Simulation summary

HSE06 run on Zn3CrO6 (R3, #146) finished: onset of the high-absorption region (α ≥ 10/μm) = 2.073 eV, power reflection coefficient at 589 nm = 30.40 %, real part of the complex refractive index at 589 nm = 3.371, optical constant k at λ = 589 nm = 0.516, real part of the complex refractive index at 193 nm = 1.781, optical constant k at λ = 193 nm = 1.625
HSE06 run on Y6ScAlN8 (P2/m) finished: onset of the high-absorption region (α ≥ 10/μm) = 2.192 eV, power reflection coefficient at 589 nm = 26.47 %, real part of the complex refractive index at 589 nm = 3.065, optical constant k at λ = 589 nm = 0.386, real part of the complex refractive index at 193 nm = 2.532, optical constant k at λ = 193 nm = 0.912
RS-DDH run on Cs2InH4F (P4/mmm, #123) finished: onset of the high-absorption region (α ≥ 10/μm) = 5.826 eV, power reflection coefficient at 589 nm = 5.701 %, real part of the complex refractive index at 589 nm = 1.627, optical constant k at λ = 589 nm = 0.000, real part of the complex refractive index at 193 nm = 2.018, optical constant k at λ = 193 nm = 0.260
HSE06 run on Sr2SH2 (P-3m1), +4.5% shear strain between [1-100] and [0001] finished: onset of the high-absorption region (α ≥ 10/μm) = 4.290 eV, power reflection coefficient at 589 nm = 10.95 %, real part of the complex refractive index at 589 nm = 1.989, optical constant k at λ = 589 nm = 0.000, real part of the complex refractive index at 193 nm = 2.396, optical constant k at λ = 193 nm = 0.885
PBEsol run on MnBeZn2S4 (I-42m) finished: onset of the high-absorption region (α ≥ 10/μm) = 3.152 eV, power reflection coefficient at 589 nm = 22.67 %, real part of the complex refractive index at 589 nm = 2.818, optical constant k at λ = 589 nm = 0.030, real part of the complex refractive index at 193 nm = 2.544, optical constant k at λ = 193 nm = 1.761
optPBE-vdW run on diamond cubic silicon finished: onset of the high-absorption region (α ≥ 10/μm) = 2.605 eV, power reflection coefficient at 589 nm = 39.70 %, real part of the complex refractive index at 589 nm = 4.407, optical constant k at λ = 589 nm = 0.000, real part of the complex refractive index at 193 nm = 0.796, optical constant k at λ = 193 nm = 2.615; vs measured: refractive index = 3.42 (mid-infrared)
r2SCAN+D3(BJ) run on Ti3S2SeTe3 (R3, #146), cell parameters taken from Hf3S2SeTe3 finished: onset of the high-absorption region (α ≥ 10/μm) = 0.300 eV, power reflection coefficient at 589 nm = 36.04 %, real part of the complex refractive index at 589 nm = 2.747, optical constant k at λ = 589 nm = 1.772, real part of the complex refractive index at 193 nm = 1.444, optical constant k at λ = 193 nm = 1.094
PBEsol run on BaCaAl4O8 (Pm), -2.25% biaxial strain in the (100) plane, other dimensions held finished: onset of the high-absorption region (α ≥ 10/μm) = 5.511 eV, power reflection coefficient at 589 nm = 9.975 %, real part of the complex refractive index at 589 nm = 1.923, optical constant k at λ = 589 nm = 0.000, real part of the complex refractive index at 193 nm = 2.258, optical constant k at λ = 193 nm = 0.335
HSE06 run on AuGaS2 (I-42d, #122), cell parameters taken from AgGaS2 finished: onset of the high-absorption region (α ≥ 10/μm) = 2.925 eV, power reflection coefficient at 589 nm = 22.05 %, real part of the complex refractive index at 589 nm = 2.752, optical constant k at λ = 589 nm = 0.211, real part of the complex refractive index at 193 nm = 2.452, optical constant k at λ = 193 nm = 1.250
r2SCAN+rVV10 run on Sc2MgGeO5 (P3m1, #156) finished: onset of the high-absorption region (α ≥ 10/μm) = 2.942 eV, power reflection coefficient at 589 nm = 17.18 %, real part of the complex refractive index at 589 nm = 2.416, optical constant k at λ = 589 nm = 0.000, real part of the complex refractive index at 193 nm = 2.410, optical constant k at λ = 193 nm = 1.592
r2SCANh run on CaCu3InS4 (Ama2) finished: onset of the high-absorption region (α ≥ 10/μm) = 2.735 eV, power reflection coefficient at 589 nm = 24.62 %, real part of the complex refractive index at 589 nm = 2.966, optical constant k at λ = 589 nm = 0.087, real part of the complex refractive index at 193 nm = 2.398, optical constant k at λ = 193 nm = 1.533
LDA run on tetragonal bismuth oxybromide (P4/nmm, #129), (001) biaxial strain, ε = -3% finished: onset of the high-absorption region (α ≥ 10/μm) = 3.511 eV, power reflection coefficient at 589 nm = 23.12 %, real part of the complex refractive index at 589 nm = 2.852, optical constant k at λ = 589 nm = 0.000, real part of the complex refractive index at 193 nm = 1.692, optical constant k at λ = 193 nm = 2.136; vs measured: BiOBr (layered BiOBr, P4/nmm): refractive index = 2.2 (nanostructure, at 1550 nm, in the basal plane, spectral ellipsometry)
HSE06 run on CuGa2PSe2 (I-4m2, #119), cell parameters taken from CuGa2AsSe2 finished: onset of the high-absorption region (α ≥ 10/μm) = 2.267 eV, power reflection coefficient at 589 nm = 28.45 %, real part of the complex refractive index at 589 nm = 3.251, optical constant k at λ = 589 nm = 0.320, real part of the complex refractive index at 193 nm = 2.396, optical constant k at λ = 193 nm = 2.260
DD-r2SCANH run on CS2 (Cmce) finished: onset of the high-absorption region (α ≥ 10/μm) = 5.883 eV, power reflection coefficient at 589 nm = 10.27 %, real part of the complex refractive index at 589 nm = 1.943, optical constant k at λ = 589 nm = 0.000, real part of the complex refractive index at 193 nm = 3.303, optical constant k at λ = 193 nm = 2.015
DD-RSH-CAM run on copper(I) cyanide (P6mm, #183), cell parameters taken from AuCN finished: onset of the high-absorption region (α ≥ 10/μm) = 5.108 eV, power reflection coefficient at 589 nm = 8.924 %, real part of the complex refractive index at 589 nm = 1.852, optical constant k at λ = 589 nm = 0.000, real part of the complex refractive index at 193 nm = 2.094, optical constant k at λ = 193 nm = 1.089; vs measured: unstrained CuCN (orthorhombic, C2221): refractive index = 2.07 (at 589 nm, greatest principal value)
HLE17 run on Sr2Ca2AsBiO (I4mm), +3% biaxial strain in the (110) plane finished: onset of the high-absorption region (α ≥ 10/μm) = 2.174 eV, power reflection coefficient at 589 nm = 30.87 %, real part of the complex refractive index at 589 nm = 3.457, real part of the complex refractive index at 193 nm = 1.028, optical constant k at λ = 193 nm = 1.633
HSE06 run on rhombohedral lead zirconate (R3c, #161) finished: onset of the high-absorption region (α ≥ 10/μm) = 4.469 eV, power reflection coefficient at 589 nm = 17.40 %, real part of the complex refractive index at 589 nm = 2.431, optical constant k at λ = 589 nm = 0.000, real part of the complex refractive index at 193 nm = 3.102, optical constant k at λ = 193 nm = 1.883; vs measured: PbZrO3 (Pbam): refractive index = 2.16 (at 589 nm, least principal value)
r2SCAN+D3(BJ) run on orthorhombic SiS2 (Ibam), -4.5% biaxial strain in the (010) plane finished: onset of the high-absorption region (α ≥ 10/μm) = 4.360 eV, power reflection coefficient at 589 nm = 14.87 %, real part of the complex refractive index at 589 nm = 2.255, optical constant k at λ = 589 nm = 0.000, real part of the complex refractive index at 193 nm = 3.232, optical constant k at λ = 193 nm = 1.305
HSE06 run on LiAg2Cl3 (Cmcm, #63) finished: onset of the high-absorption region (α ≥ 10/μm) = 4.952 eV, power reflection coefficient at 589 nm = 10.47 %, real part of the complex refractive index at 589 nm = 1.957, optical constant k at λ = 589 nm = 0.000, real part of the complex refractive index at 193 nm = 2.198, optical constant k at λ = 193 nm = 0.837
DD-r2SCANH run on ordered Ga0.8Al0.2P (I-4m2, #119), under 4.5 GPa finished: onset of the high-absorption region (α ≥ 10/μm) = 3.820 eV, power reflection coefficient at 589 nm = 25.88 %, real part of the complex refractive index at 589 nm = 3.071, optical constant k at λ = 589 nm = 0.000, optical constant k at λ = 193 nm = 3.108
PBEsol run on Rb2SnH5F (I4mm, #107), +2.25% [100] uniaxial strain, lateral dimensions fixed finished: onset of the high-absorption region (α ≥ 10/μm) = 4.358 eV, power reflection coefficient at 589 nm = 9.443 %, real part of the complex refractive index at 589 nm = 1.887, optical constant k at λ = 589 nm = 0.000, real part of the complex refractive index at 193 nm = 1.894, optical constant k at λ = 193 nm = 1.316
r2SCAN run on ordered Mg0.25Cd0.5Hg0.25S (I-42m, #121), -0.8% [100] uniaxial strain finished: onset of the high-absorption region (α ≥ 10/μm) = 2.981 eV, power reflection coefficient at 589 nm = 19.84 %, real part of the complex refractive index at 589 nm = 2.580, optical constant k at λ = 589 nm = 0.241, real part of the complex refractive index at 193 nm = 2.422, optical constant k at λ = 193 nm = 1.383
r2SCAN+D3(BJ) run on beta-gallium selenide, +1% [0001] uniaxial strain finished: onset of the high-absorption region (α ≥ 10/μm) = 3.164 eV, power reflection coefficient at 589 nm = 24.46 %, real part of the complex refractive index at 589 nm = 2.956, optical constant k at λ = 589 nm = 0.048, real part of the complex refractive index at 193 nm = 1.859, optical constant k at λ = 193 nm = 2.015; vs measured: unstrained GaSe (phase not stated): refractive index = 2.75 (single crystal, at 1547 nm)
HSE06 run on Rb2TiClBr5 (I4mm, #107), cell parameters taken from Rb2ZrClBr5 finished: onset of the high-absorption region (α ≥ 10/μm) = 3.188 eV, power reflection coefficient at 589 nm = 10.71 %, real part of the complex refractive index at 589 nm = 1.973, optical constant k at λ = 589 nm = 0.000, real part of the complex refractive index at 193 nm = 2.038, optical constant k at λ = 193 nm = 0.398
TASK run on ordered In0.25Ga0.75P0.25Sb0.75 (Amm2, #38), (100) biaxial strain, ε = +1.5% finished: onset of the high-absorption region (α ≥ 10/μm) = 1.886 eV, power reflection coefficient at 589 nm = 36.66 %, real part of the complex refractive index at 589 nm = 3.877, real part of the complex refractive index at 193 nm = 1.271, optical constant k at λ = 193 nm = 2.461
r2SCAN run on MgPbP2 (I-42d), +2.4% uniaxial strain along [001] finished: onset of the high-absorption region (α ≥ 10/μm) = 1.484 eV, power reflection coefficient at 589 nm = 35.03 %, real part of the complex refractive index at 589 nm = 3.146, optical constant k at λ = 589 nm = 1.477, real part of the complex refractive index at 193 nm = 1.536, optical constant k at λ = 193 nm = 2.167
PBEsol run on LiAgCrO4 (I-4, #82), +2.4% [001] uniaxial strain finished: onset of the high-absorption region (α ≥ 10/μm) = 1.852 eV, power reflection coefficient at 589 nm = 31.61 %, real part of the complex refractive index at 589 nm = 3.137, optical constant k at λ = 589 nm = 1.111, real part of the complex refractive index at 193 nm = 1.757, optical constant k at λ = 193 nm = 0.996
HLE17 run on NaGaTe2 (P-4m2, #115), (001) biaxial strain, ε = +1% finished: onset of the high-absorption region (α ≥ 10/μm) = 2.681 eV, power reflection coefficient at 589 nm = 21.54 %, real part of the complex refractive index at 589 nm = 2.724, optical constant k at λ = 589 nm = 0.142, real part of the complex refractive index at 193 nm = 2.214, optical constant k at λ = 193 nm = 1.561
SCAN run on lead carbonate (Pmmn, #59) finished: onset of the high-absorption region (α ≥ 10/μm) = 4.286 eV, power reflection coefficient at 589 nm = 13.74 %, real part of the complex refractive index at 589 nm = 2.178, optical constant k at λ = 589 nm = 0.000, real part of the complex refractive index at 193 nm = 2.337, optical constant k at λ = 193 nm = 1.266; vs measured: PbCO3 (cerussite, Pnma): refractive index = 2.08 (at 589 nm)
HSE06 run on InAl5SbAs5 (P3m1, #156) finished: onset of the high-absorption region (α ≥ 10/μm) = 3.189 eV, power reflection coefficient at 589 nm = 27.40 %, real part of the complex refractive index at 589 nm = 3.196, optical constant k at λ = 589 nm = 0.038, real part of the complex refractive index at 193 nm = 1.665, optical constant k at λ = 193 nm = 2.795
r2SCAN+rVV10 run on GeAsS3 (C2/m, #12), cell parameters taken from SiAsS3 finished: onset of the high-absorption region (α ≥ 10/μm) = 2.235 eV, power reflection coefficient at 589 nm = 36.74 %, real part of the complex refractive index at 589 nm = 4.069, real part of the complex refractive index at 193 nm = 1.512, optical constant k at λ = 193 nm = 1.794; vs measured: GeAsS3 (amorphous): refractive index = 2.35 (at 632.8 nm, before light exposure, film under 100 nm thick, spectrophotometry)
HSEsol run on silver aluminum selenide (P-4m2, #115), (001) biaxial strain, ε = -3% finished: onset of the high-absorption region (α ≥ 10/μm) = 3.247 eV, power reflection coefficient at 589 nm = 19.84 %, real part of the complex refractive index at 589 nm = 2.601, optical constant k at λ = 589 nm = 0.111, real part of the complex refractive index at 193 nm = 2.664, optical constant k at λ = 193 nm = 1.612; vs measured: unstrained AgAlSe2 (chalcopyrite, I-42d): refractive index = 2.47